{"compound": "AlNbN2Br2", "space_group": "Pm", "method": "PBE+D3(BJ)", "lattice constant a [Å]": 5.633, "unit-cell parameter b [Å]": 3.261, "c [Å]": 5.664, "mass density [g/cm3]": 4.931, "mean nearest-neighbour distance [Å]": 2.188, "β angle of the conventional unit cell [deg]": 94.99}
{"compound": "In8PAs7", "space_group": "R3, rhombohedral", "method": "PBE", "lattice constant a [Å]": 10.63, "c [Å]": 13.06, "mass density [g/cm3]": 5.739, "mean nearest-neighbour distance [Å]": 2.636, "shortest As–X distance (X in the first shell) [Å]": 2.648, "d_max from As to its first coordination shell [Å]": 2.742}
{"compound": "EuRu2CGe", "space_group": "Cmcm", "method": "PBE+U", "lattice constant a [Å]": 4.085, "unit-cell parameter b [Å]": 11.07, "c [Å]": 7.344}
{"compound": "tantala", "space_group": "I4/mmm, tetragonal", "method": "PBE", "lattice constant a [Å]": 5.291, "c [Å]": 9.622, "mass density [g/cm3]": 5.448, "mean nearest-neighbour distance [Å]": 1.922, "experiment": "Ta2O5 (phase not stated): density = 8.2 g/cm³ (printed as specific gravity)"}
{"compound": "Cd3SeTe2", "space_group": "P-3m1", "system": "at 1 GPa", "method": "PBE", "lattice constant a [Å]": 4.182, "c [Å]": 10.41, "mass density [g/cm3]": 7.070, "mean nearest-neighbour distance [Å]": 2.949, "average nearest-neighbor distance at the 6-coordinate Cd site [Å]": 2.975}
{"compound": "NbNiAl", "space_group": "Amm2, orthorhombic", "method": "PBE", "lattice constant a [Å]": 8.021, "unit-cell parameter b [Å]": 5.044, "c [Å]": 8.478}
{"compound": "rock-salt zirconium monocarbide", "space_group": "Fm-3m, cubic", "method": "r2SCAN", "lattice constant a [Å]": 4.711, "mass density [g/cm3]": 6.557, "mean nearest-neighbour distance [Å]": 2.356, "shortest interatomic distance involving Zr [Å]": 2.356, "experiment": "a = 4.69 Å (face-centred cubic), density = 6.56 g/cm³ (fcc)"}
{"compound": "Na2LiCr6O13", "space_group": "C2/m, monoclinic", "method": "PBE+U", "lattice constant a [Å]": 14.68, "unit-cell parameter b [Å]": 3.720, "c [Å]": 9.346, "β angle of the conventional unit cell [deg]": 101.3}
{"compound": "AlB2P3", "space_group": "P3m1, trigonal", "system": "-1% uniaxial strain along [0001]", "method": "PBE", "lattice constant a [Å]": 3.420, "c [Å]": 8.559, "mass density [g/cm3]": 2.711, "mean nearest-neighbour distance [Å]": 2.025, "shortest Al–X distance (X in the first shell) [Å]": 2.237, "d_max from Al to its first coordination shell [Å]": 2.364}
{"compound": "WMoSe2Te2", "space_group": "P-6m2", "method": "PBE+D3(BJ)", "lattice constant a [Å]": 3.387, "c [Å]": 13.21, "mass density [g/cm3]": 8.769, "mean nearest-neighbour distance [Å]": 2.630}
{"compound": "YScGaN3", "space_group": "Imm2, orthorhombic", "method": "PBEsol", "lattice constant a [Å]": 3.196, "unit-cell parameter b [Å]": 4.663, "c [Å]": 9.493, "mass density [g/cm3]": 5.766, "mean nearest-neighbour distance [Å]": 2.193, "shortest Sc–X distance (X in the first shell) [Å]": 2.182}
{"compound": "Li2TaNbO6", "space_group": "R3, rhombohedral", "system": "-0.8% biaxial strain in the (0001) plane", "method": "PBEsol", "lattice constant a [Å]": 5.086, "c [Å]": 13.84, "mass density [g/cm3]": 6.165, "mean nearest-neighbour distance [Å]": 1.919, "shortest Li–X distance (X in the first shell) [Å]": 2.011, "d_max from Li to its first coordination shell [Å]": 2.257}
{"compound": "beta-mercurous molybdate", "method": "r2SCAN+D3(BJ)", "lattice constant a [Å]": 5.171, "unit-cell parameter b [Å]": 8.965, "c [Å]": 10.84, "mass density [g/cm3]": 7.563, "mean nearest-neighbour distance [Å]": 1.891, "β angle of the conventional unit cell [deg]": 101.2, "experiment": "a = 5.113, b = 9.018, c = 10.86 Å (diffraction, on the paper's own axes)"}
{"compound": "Al2PAs", "space_group": "R3m", "system": "-0.5% biaxial strain in the (0001) plane", "method": "PBEsol", "lattice constant a [Å]": 3.923, "c [Å]": 19.36, "mass density [g/cm3]": 3.085, "mean nearest-neighbour distance [Å]": 2.389, "shortest Al–X distance (X in the first shell) [Å]": 2.370, "d_max from Al to its first coordination shell [Å]": 2.455}
{"compound": "praseodymium chromite", "space_group": "Pm-3m, cubic", "method": "PBEsol", "lattice constant a [Å]": 3.797, "mass density [g/cm3]": 7.310, "mean nearest-neighbour distance [Å]": 2.056, "experiment": "a = 3.89 Å (diffraction); PrCrO3 (perovskite, Pnma): density = 6.949 g/cm³ (from unit-cell volume)"}
{"compound": "Na2CrV2O8", "space_group": "Pba2", "method": "PBE+U", "lattice constant a [Å]": 8.938, "unit-cell parameter b [Å]": 8.976, "c [Å]": 5.285}
{"compound": "CsTe2O6", "space_group": "Fd-3m, cubic", "method": "PBE", "lattice constant a [Å]": 10.57, "mass density [g/cm3]": 5.437, "mean nearest-neighbour distance [Å]": 2.142, "experiment": "a = 10.321 Å (233 K, diffraction)"}
{"compound": "Ge3Si2C", "space_group": "Imm2", "system": "-1.5% uniaxial strain along [001]", "method": "LDA", "lattice constant a [Å]": 3.664, "unit-cell parameter b [Å]": 10.96, "c [Å]": 5.081, "mass density [g/cm3]": 4.655, "mean nearest-neighbour distance [Å]": 2.065, "shortest C–X distance (X in the first shell) [Å]": 1.870}
{"compound": "SnGe2Te3", "space_group": "P-3m1", "system": "+1% biaxial strain in the (0001) plane", "method": "PBEsol", "lattice constant a [Å]": 4.294, "c [Å]": 10.36, "mass density [g/cm3]": 6.492, "mean nearest-neighbour distance [Å]": 2.997, "shortest Sn–X distance (X in the first shell) [Å]": 3.122, "d_max from Sn to its first coordination shell [Å]": 3.122}
{"compound": "In3Ga2P3As2", "space_group": "R3m, rhombohedral", "system": "at 4 GPa", "method": "PBEsol", "lattice constant a [Å]": 4.018, "c [Å]": 49.49, "mass density [g/cm3]": 5.233, "mean nearest-neighbour distance [Å]": 2.445, "shortest In–X distance (X in the first shell) [Å]": 2.482, "d_max from In to its first coordination shell [Å]": 2.528}
{"compound": "SnGeO4", "space_group": "Cmmm, orthorhombic", "system": "+3% uniaxial strain along [001]", "method": "PBEsol", "lattice constant a [Å]": 6.375, "unit-cell parameter b [Å]": 6.509, "c [Å]": 3.145, "mass density [g/cm3]": 6.497, "mean nearest-neighbour distance [Å]": 1.936, "shortest Sn–X distance (X in the first shell) [Å]": 2.049}
{"compound": "CoTiO2Br2", "system": "sheet, +2% uniaxial strain in its plane, at right angles to a shortest lattice vector", "method": "PBEsol", "lattice constant a [Å]": 3.380, "unit-cell parameter b [Å]": 3.841, "mean nearest-neighbour distance [Å]": 2.141, "z_max − z_min of the atomic positions [Å]": 5.358, "shortest Br–X distance (X in the first shell) [Å]": 2.381, "d_max from Br to its first coordination shell [Å]": 2.595}
{"compound": "CuAu-ordered GaAlN2", "method": "PBE", "lattice constant a [Å]": 3.168, "c [Å]": 4.462, "mass density [g/cm3]": 4.624, "mean nearest-neighbour distance [Å]": 1.923}
{"compound": "SbGaP2", "space_group": "P3m1", "system": "at 6 GPa", "method": "PBE", "lattice constant a [Å]": 3.745, "c [Å]": 7.663, "mass density [g/cm3]": 4.523, "mean nearest-neighbour distance [Å]": 2.395, "average nearest-neighbor distance at the 4-coordinate Sb site [Å]": 2.714}
{"compound": "Fe4V2O9", "space_group": "P21/c", "method": "PBE+U", "lattice constant a [Å]": 6.467, "unit-cell parameter b [Å]": 6.468, "c [Å]": 8.378, "β angle of the conventional unit cell [deg]": 90.30}
{"compound": "TiCoSi", "space_group": "P-62m, hexagonal", "system": "+1% uniaxial strain along [1-100]", "method": "PBEsol", "lattice constant a [Å]": 5.998, "c [Å]": 3.666, "mass density [g/cm3]": 5.918, "mean nearest-neighbour distance [Å]": 2.391, "shortest Si–X distance (X in the first shell) [Å]": 2.307, "d_max from Si to its first coordination shell [Å]": 2.595}
{"compound": "TiTa", "space_group": "Cmmm", "method": "PBEsol", "lattice constant a [Å]": 3.229, "unit-cell parameter b [Å]": 4.592, "c [Å]": 4.595, "mass density [g/cm3]": 11.15, "mean nearest-neighbour distance [Å]": 2.807}
{"compound": "Hf2V3Si", "space_group": "P6_3/mmc, hexagonal", "method": "PBE", "lattice constant a [Å]": 5.125, "c [Å]": 8.520}
{"compound": "Li5NCl2", "space_group": "R-3m", "system": "at 6 GPa", "method": "PBEsol", "lattice constant a [Å]": 3.482, "c [Å]": 27.01, "mass density [g/cm3]": 2.101, "mean nearest-neighbour distance [Å]": 2.102}
{"compound": "TaNbV3Mn", "space_group": "R3m, rhombohedral", "system": "+1% biaxial strain in the (0001) plane", "method": "PBE", "lattice constant a [Å]": 5.093, "c [Å]": 11.88, "mass density [g/cm3]": 8.993, "mean nearest-neighbour distance [Å]": 2.601, "shortest Nb–X distance (X in the first shell) [Å]": 2.875, "d_max from Nb to its first coordination shell [Å]": 3.101}
{"compound": "ErBaPI2", "space_group": "P-6m2, hexagonal", "system": "at 6 GPa", "method": "rVV10", "lattice constant a [Å]": 4.413, "c [Å]": 10.80, "mass density [g/cm3]": 5.373, "mean nearest-neighbour distance [Å]": 2.983, "average nearest-neighbor distance at the 3-coordinate Er site [Å]": 2.548}
{"compound": "LiNbS3", "space_group": "R3c", "system": "+0.5% biaxial strain in the (0001) plane", "method": "PBE", "lattice constant a [Å]": 6.354, "c [Å]": 16.94, "mass density [g/cm3]": 3.297, "mean nearest-neighbour distance [Å]": 2.365, "shortest S–X distance (X in the first shell) [Å]": 2.317, "d_max from S to its first coordination shell [Å]": 2.661}